Simulation summary

Calculations on NaMgH3 [Pnma] with r²SCAN yield a lattice thermal conductivity in its best direction at 300 K by the Boltzmann equation in r2SCAN of 6.33 W/(m K).

With r²SCAN, we obtain for RaCu₂O₄ [Cmmm, orthorhombic] (temperature: 300) a lattice thermal conductivity in its best direction at 300 K by the Boltzmann equation in r2SCAN of 25.76 W/(m K), a mean lattice thermal conductivity with one isotope of each element at 300 K by the Boltzmann equation in r2SCAN of 11.57 W/(m K), a share of the heat-carrying phonons' scattering that is by four-phonon collisions at 300 K by the Boltzmann equation in r2SCAN of 11.0 %, a free path beyond which half of the heat is carried at 300 K by the Boltzmann equation in r2SCAN of 14.4 nm, a lattice thermal conductivity along a at 300 K by the Boltzmann equation in r2SCAN of 25.76 W/(m K) and a lattice thermal conductivity along b at 300 K by the Boltzmann equation in r2SCAN of 3.66 W/(m K).

With r²SCAN, we obtain for sulvanite-type Cu3TaSe4 [P-43m] (temperature: 300) a lattice thermal conductivity in its best direction at 300 K by the Boltzmann equation in r2SCAN of 5.66 W/(m K), a mean lattice thermal conductivity with one isotope of each element at 300 K by the Boltzmann equation in r2SCAN of 5.70 W/(m K), a share of the heat-carrying phonons' scattering that is by four-phonon collisions at 300 K by the Boltzmann equation in r2SCAN of 10.3 %, a free path beyond which half of the heat is carried at 300 K by the Boltzmann equation in r2SCAN of 151.0 nm, a lattice thermal conductivity along a at 300 K by the Boltzmann equation in r2SCAN of 5.66 W/(m K) and a lattice thermal conductivity along b at 300 K by the Boltzmann equation in r2SCAN of 5.66 W/(m K).

With r²SCAN, we obtain for MgCrRhS₄ [Imma, orthorhombic] (temperature: 300) (remark: without scattering by spins) a lattice thermal conductivity in its best direction at 300 K by the Boltzmann equation in r2SCAN of 25.10 W/(m K), a mean lattice thermal conductivity with one isotope of each element at 300 K by the Boltzmann equation in r2SCAN of 22.88 W/(m K), a lattice thermal conductivity along a at 300 K by the Boltzmann equation in r2SCAN of 21.60 W/(m K), a lattice thermal conductivity along b at 300 K by the Boltzmann equation in r2SCAN of 25.10 W/(m K) and a lattice thermal conductivity along c at 300 K by the Boltzmann equation in r2SCAN of 21.05 W/(m K).

With r2SCAN+rVV10, we obtain for MgSiN₂ [P4₁2₁2, tetragonal] a lattice thermal conductivity in its best direction at 300 K by the Boltzmann equation in r2SCAN of 44.19 W/(m K).

Calculations on CuNb₃O₈ [P1̄, triclinic] (temperature: 300) with r²SCAN yield a lattice thermal conductivity in its best direction at 300 K by the Boltzmann equation in r2SCAN of 7.99 W/(m K), a mean lattice thermal conductivity with one isotope of each element at 300 K by the Boltzmann equation in r2SCAN of 5.72 W/(m K), a share of the heat-carrying phonons' scattering that is by four-phonon collisions at 300 K by the Boltzmann equation in r2SCAN of 10.3 %, a free path beyond which half of the heat is carried at 300 K by the Boltzmann equation in r2SCAN of 12.0 nm, a lattice thermal conductivity along a at 300 K by the Boltzmann equation in r2SCAN of 7.05 W/(m K) and a lattice thermal conductivity along b at 300 K by the Boltzmann equation in r2SCAN of 7.41 W/(m K).

With r²SCAN, we obtain for SiS₂ [I4̄2d, tetragonal] (temperature: 300) a lattice thermal conductivity in its best direction at 300 K by the Boltzmann equation in r2SCAN of 6.80 W/(m K), a mean lattice thermal conductivity with one isotope of each element at 300 K by the Boltzmann equation in r2SCAN of 3.79 W/(m K), a share of the heat-carrying phonons' scattering that is by four-phonon collisions at 300 K by the Boltzmann equation in r2SCAN of 14.2 %, a free path beyond which half of the heat is carried at 300 K by the Boltzmann equation in r2SCAN of 31.8 nm, a lattice thermal conductivity along a at 300 K by the Boltzmann equation in r2SCAN of 2.23 W/(m K) and a lattice thermal conductivity along b at 300 K by the Boltzmann equation in r2SCAN of 2.23 W/(m K).

With r²SCAN, we obtain for Li₂MgNb₄Ru₄Ge₄ [P4̄2m, tetragonal] (temperature: 300) a lattice thermal conductivity in its best direction at 300 K by the Boltzmann equation in r2SCAN of 14.09 W/(m K), a mean lattice thermal conductivity with one isotope of each element at 300 K by the Boltzmann equation in r2SCAN of 13.95 W/(m K), a share of the heat-carrying phonons' scattering that is by four-phonon collisions at 300 K by the Boltzmann equation in r2SCAN of 4.1 %, a free path beyond which half of the heat is carried at 300 K by the Boltzmann equation in r2SCAN of 47.8 nm, a lattice thermal conductivity along a at 300 K by the Boltzmann equation in r2SCAN of 12.66 W/(m K) and a lattice thermal conductivity along b at 300 K by the Boltzmann equation in r2SCAN of 12.66 W/(m K).

With r²SCAN, we obtain for rutile HfO₂ [P4₂/mnm, tetragonal] (temperature: 300) a lattice thermal conductivity in its best direction at 300 K by the Boltzmann equation in r2SCAN of 34.45 W/(m K), a mean lattice thermal conductivity with one isotope of each element at 300 K by the Boltzmann equation in r2SCAN of 26.55 W/(m K), a share of the heat-carrying phonons' scattering that is by four-phonon collisions at 300 K by the Boltzmann equation in r2SCAN of 5.3 %, a free path beyond which half of the heat is carried at 300 K by the Boltzmann equation in r2SCAN of 54.9 nm, a lattice thermal conductivity along a at 300 K by the Boltzmann equation in r2SCAN of 22.38 W/(m K) and a lattice thermal conductivity along b at 300 K by the Boltzmann equation in r2SCAN of 22.38 W/(m K). Measurements on HfO2 (phase not stated) find a thermal conductivity of 1.73 W/(m K) (ceramic, density 9.0 g/cm3).

With r2SCAN+rVV10, we obtain for BeSiSb2 [I-42d] a lattice thermal conductivity in its best direction at 300 K by the Boltzmann equation in r2SCAN of 82.12 W/(m K).

With r²SCAN, we obtain for GaGe₂Si₄As [R3m, rhombohedral] (temperature: 300) a lattice thermal conductivity in its best direction at 300 K by the Boltzmann equation in r2SCAN of 59.51 W/(m K), a mean lattice thermal conductivity with one isotope of each element at 300 K by the Boltzmann equation in r2SCAN of 59.35 W/(m K), a share of the heat-carrying phonons' scattering that is by four-phonon collisions at 300 K by the Boltzmann equation in r2SCAN of 9.6 %, a free path beyond which half of the heat is carried at 300 K by the Boltzmann equation in r2SCAN of 242.9 nm, a lattice thermal conductivity along a at 300 K by the Boltzmann equation in r2SCAN of 59.51 W/(m K) and a lattice thermal conductivity along b at 300 K by the Boltzmann equation in r2SCAN of 59.51 W/(m K).

With r2SCAN+rVV10, we obtain for PdPS [Pbcn, orthorhombic] (temperature: 300) a lattice thermal conductivity in its best direction at 300 K by the Boltzmann equation in r2SCAN of 35.38 W/(m K), a mean lattice thermal conductivity with one isotope of each element at 300 K by the Boltzmann equation in r2SCAN of 23.79 W/(m K), a share of the heat-carrying phonons' scattering that is by four-phonon collisions at 300 K by the Boltzmann equation in r2SCAN of 6.1 %, a free path beyond which half of the heat is carried at 300 K by the Boltzmann equation in r2SCAN of 188.9 nm, a lattice thermal conductivity along a at 300 K by the Boltzmann equation in r2SCAN of 3.64 W/(m K) and a lattice thermal conductivity along b at 300 K by the Boltzmann equation in r2SCAN of 29.84 W/(m K).

With r2SCAN+rVV10, we obtain for Ge13Te10S3 [R3] (temperature: 300) a lattice thermal conductivity in its best direction at 300 K by the Boltzmann equation in r2SCAN of 1.73 W/(m K), a mean lattice thermal conductivity with one isotope of each element at 300 K by the Boltzmann equation in r2SCAN of 1.45 W/(m K), a share of the heat-carrying phonons' scattering that is by four-phonon collisions at 300 K by the Boltzmann equation in r2SCAN of 7.5 %, a free path beyond which half of the heat is carried at 300 K by the Boltzmann equation in r2SCAN of 24.0 nm, a lattice thermal conductivity along a at 300 K by the Boltzmann equation in r2SCAN of 1.73 W/(m K) and a lattice thermal conductivity along b at 300 K by the Boltzmann equation in r2SCAN of 1.73 W/(m K).

With r²SCAN, we obtain for CuHgZnGaTe₄ [I4̄, tetragonal] (temperature: 300) a lattice thermal conductivity in its best direction at 300 K by the Boltzmann equation in r2SCAN of 2.90 W/(m K), a mean lattice thermal conductivity with one isotope of each element at 300 K by the Boltzmann equation in r2SCAN of 2.74 W/(m K), a share of the heat-carrying phonons' scattering that is by four-phonon collisions at 300 K by the Boltzmann equation in r2SCAN of 16.9 %, a free path beyond which half of the heat is carried at 300 K by the Boltzmann equation in r2SCAN of 94.1 nm, a lattice thermal conductivity along a at 300 K by the Boltzmann equation in r2SCAN of 2.90 W/(m K) and a lattice thermal conductivity along b at 300 K by the Boltzmann equation in r2SCAN of 2.90 W/(m K).

Calculations on zinc-blende InAs [F-43m] with r2SCAN+rVV10 yield a lattice thermal conductivity in its best direction at 300 K by the Boltzmann equation in r2SCAN of 26.85 W/(m K).

With r²SCAN, we obtain for TmYO₂(O₂) [Cm, monoclinic] (temperature: 300) a lattice thermal conductivity in its best direction at 300 K by the Boltzmann equation in r2SCAN of 17.35 W/(m K), a mean lattice thermal conductivity with one isotope of each element at 300 K by the Boltzmann equation in r2SCAN of 15.51 W/(m K), a share of the heat-carrying phonons' scattering that is by four-phonon collisions at 300 K by the Boltzmann equation in r2SCAN of 3.2 %, a free path beyond which half of the heat is carried at 300 K by the Boltzmann equation in r2SCAN of 50.7 nm, a lattice thermal conductivity along a at 300 K by the Boltzmann equation in r2SCAN of 17.28 W/(m K) and a lattice thermal conductivity along b at 300 K by the Boltzmann equation in r2SCAN of 16.37 W/(m K).

With r²SCAN, we obtain for Cu₂CdGeSe₂S₂ [C2, monoclinic] a lattice thermal conductivity in its best direction at 300 K by the Boltzmann equation in r2SCAN of 3.89 W/(m K).

With r2SCAN+rVV10, we obtain for BiCdTeI₃ [P3m1, trigonal] (temperature: 300) a lattice thermal conductivity in its best direction at 300 K by the Boltzmann equation in r2SCAN of 1.54 W/(m K), a mean lattice thermal conductivity with one isotope of each element at 300 K by the Boltzmann equation in r2SCAN of 1.15 W/(m K), a share of the heat-carrying phonons' scattering that is by four-phonon collisions at 300 K by the Boltzmann equation in r2SCAN of 9.9 %, a free path beyond which half of the heat is carried at 300 K by the Boltzmann equation in r2SCAN of 14.2 nm, a lattice thermal conductivity along a at 300 K by the Boltzmann equation in r2SCAN of 1.54 W/(m K) and a lattice thermal conductivity along b at 300 K by the Boltzmann equation in r2SCAN of 1.54 W/(m K).

Calculations on WMoS₄ [P6̄m2, hexagonal] (temperature: 300) with r2SCAN+rVV10 yield a lattice thermal conductivity in its best direction at 300 K by the Boltzmann equation in r2SCAN of 143.46 W/(m K), a mean lattice thermal conductivity with one isotope of each element at 300 K by the Boltzmann equation in r2SCAN of 121.53 W/(m K), a share of the heat-carrying phonons' scattering that is by four-phonon collisions at 300 K by the Boltzmann equation in r2SCAN of 3.7 %, a free path beyond which half of the heat is carried at 300 K by the Boltzmann equation in r2SCAN of 263.2 nm, a lattice thermal conductivity along a at 300 K by the Boltzmann equation in r2SCAN of 143.46 W/(m K) and a lattice thermal conductivity along b at 300 K by the Boltzmann equation in r2SCAN of 143.46 W/(m K).

With r2SCAN+rVV10, we obtain for AgMg₂InSe₄ [Cm, monoclinic] a lattice thermal conductivity in its best direction at 300 K by the Boltzmann equation in r2SCAN of 1.50 W/(m K).

Calculations on ZrIBr [R3m, rhombohedral] (temperature: 300) with r2SCAN+rVV10 yield a lattice thermal conductivity in its best direction at 300 K by the Boltzmann equation in r2SCAN of 15.49 W/(m K), a mean lattice thermal conductivity with one isotope of each element at 300 K by the Boltzmann equation in r2SCAN of 10.85 W/(m K), a share of the heat-carrying phonons' scattering that is by four-phonon collisions at 300 K by the Boltzmann equation in r2SCAN of 4.0 %, a free path beyond which half of the heat is carried at 300 K by the Boltzmann equation in r2SCAN of 72.6 nm, a lattice thermal conductivity along a at 300 K by the Boltzmann equation in r2SCAN of 15.49 W/(m K) and a lattice thermal conductivity along b at 300 K by the Boltzmann equation in r2SCAN of 15.49 W/(m K).

Calculations on chalcopyrite BeSiAs2 [I-42d] (temperature: 300) with r²SCAN yield a lattice thermal conductivity in its best direction at 300 K by the Boltzmann equation in r2SCAN of 124.53 W/(m K), a mean lattice thermal conductivity with one isotope of each element at 300 K by the Boltzmann equation in r2SCAN of 124.71 W/(m K), a share of the heat-carrying phonons' scattering that is by four-phonon collisions at 300 K by the Boltzmann equation in r2SCAN of 14.1 %, a free path beyond which half of the heat is carried at 300 K by the Boltzmann equation in r2SCAN of 379.4 nm, a lattice thermal conductivity along a at 300 K by the Boltzmann equation in r2SCAN of 123.01 W/(m K) and a lattice thermal conductivity along b at 300 K by the Boltzmann equation in r2SCAN of 123.01 W/(m K).

Calculations on ZnGa₂SnP₄ [I4̄, tetragonal] (temperature: 300) with r²SCAN yield a lattice thermal conductivity in its best direction at 300 K by the Boltzmann equation in r2SCAN of 48.26 W/(m K), a mean lattice thermal conductivity with one isotope of each element at 300 K by the Boltzmann equation in r2SCAN of 53.96 W/(m K), a share of the heat-carrying phonons' scattering that is by four-phonon collisions at 300 K by the Boltzmann equation in r2SCAN of 11.8 %, a free path beyond which half of the heat is carried at 300 K by the Boltzmann equation in r2SCAN of 489.7 nm, a lattice thermal conductivity along a at 300 K by the Boltzmann equation in r2SCAN of 48.26 W/(m K) and a lattice thermal conductivity along b at 300 K by the Boltzmann equation in r2SCAN of 48.26 W/(m K).

With r²SCAN, we obtain for Nb₂VMoSe₆ [P6₃22, hexagonal] (temperature: 300) (remark: without scattering by spins) a lattice thermal conductivity in its best direction at 300 K by the Boltzmann equation in r2SCAN of 12.43 W/(m K), a mean lattice thermal conductivity with one isotope of each element at 300 K by the Boltzmann equation in r2SCAN of 9.90 W/(m K), a lattice thermal conductivity along a at 300 K by the Boltzmann equation in r2SCAN of 12.43 W/(m K), a lattice thermal conductivity along b at 300 K by the Boltzmann equation in r2SCAN of 12.43 W/(m K) and a lattice thermal conductivity along c at 300 K by the Boltzmann equation in r2SCAN of 3.97 W/(m K).

With r2SCAN+rVV10, we obtain for chalcopyrite ZnSnAs₂ a lattice thermal conductivity in its best direction at 300 K by the Boltzmann equation in r2SCAN of 18.68 W/(m K).

Calculations on chalcopyrite ZnGeN₂ (temperature: 300) with r²SCAN yield a lattice thermal conductivity in its best direction at 300 K by the Boltzmann equation in r2SCAN of 69.30 W/(m K), a mean lattice thermal conductivity with one isotope of each element at 300 K by the Boltzmann equation in r2SCAN of 70.06 W/(m K), a share of the heat-carrying phonons' scattering that is by four-phonon collisions at 300 K by the Boltzmann equation in r2SCAN of 3.5 %, a free path beyond which half of the heat is carried at 300 K by the Boltzmann equation in r2SCAN of 319.9 nm, a lattice thermal conductivity along a at 300 K by the Boltzmann equation in r2SCAN of 61.54 W/(m K) and a lattice thermal conductivity along b at 300 K by the Boltzmann equation in r2SCAN of 61.54 W/(m K).

With r²SCAN, we obtain for HfSiO4 [I41/amd] (temperature: 300) a lattice thermal conductivity in its best direction at 300 K by the Boltzmann equation in r2SCAN of 22.13 W/(m K), a mean lattice thermal conductivity with one isotope of each element at 300 K by the Boltzmann equation in r2SCAN of 20.44 W/(m K), a share of the heat-carrying phonons' scattering that is by four-phonon collisions at 300 K by the Boltzmann equation in r2SCAN of 3.3 %, a free path beyond which half of the heat is carried at 300 K by the Boltzmann equation in r2SCAN of 89.0 nm, a lattice thermal conductivity along a at 300 K by the Boltzmann equation in r2SCAN of 19.39 W/(m K) and a lattice thermal conductivity along b at 300 K by the Boltzmann equation in r2SCAN of 19.39 W/(m K). In experiments on it, the thermal conductivity is 11 W/(m K) (polycrystal, 295 K).

Calculations on TmHO [R-3m] with r²SCAN yield a lattice thermal conductivity in its best direction at 300 K by the Boltzmann equation in r2SCAN of 20.90 W/(m K).

With r²SCAN, we obtain for Ca₂MoO₅ [C2, monoclinic] a lattice thermal conductivity in its best direction at 300 K by the Boltzmann equation in r2SCAN of 6.52 W/(m K).

Calculations on GaVO₂(OH)₂ [C2/m, monoclinic] (temperature: 300) with r2SCAN+rVV10 (remark: without scattering by spins) yield a lattice thermal conductivity in its best direction at 300 K by the Boltzmann equation in r2SCAN of 39.05 W/(m K), a mean lattice thermal conductivity with one isotope of each element at 300 K by the Boltzmann equation in r2SCAN of 30.43 W/(m K), a lattice thermal conductivity along a at 300 K by the Boltzmann equation in r2SCAN of 16.30 W/(m K), a lattice thermal conductivity along b at 300 K by the Boltzmann equation in r2SCAN of 39.05 W/(m K) and a lattice thermal conductivity along c at 300 K by the Boltzmann equation in r2SCAN of 36.58 W/(m K).

Calculations on ZrSn₂O₆ [P4₂/mnm, tetragonal] (temperature: 300) with r²SCAN yield a lattice thermal conductivity in its best direction at 300 K by the Boltzmann equation in r2SCAN of 29.67 W/(m K), a mean lattice thermal conductivity with one isotope of each element at 300 K by the Boltzmann equation in r2SCAN of 26.01 W/(m K), a share of the heat-carrying phonons' scattering that is by four-phonon collisions at 300 K by the Boltzmann equation in r2SCAN of 4.0 %, a free path beyond which half of the heat is carried at 300 K by the Boltzmann equation in r2SCAN of 79.0 nm, a lattice thermal conductivity along a at 300 K by the Boltzmann equation in r2SCAN of 22.76 W/(m K) and a lattice thermal conductivity along b at 300 K by the Boltzmann equation in r2SCAN of 22.76 W/(m K).

Calculations on wurtzite ZnO [P6₃mc, hexagonal] with r²SCAN yield a lattice thermal conductivity in its best direction at 300 K by the Boltzmann equation in r2SCAN of 52.98 W/(m K).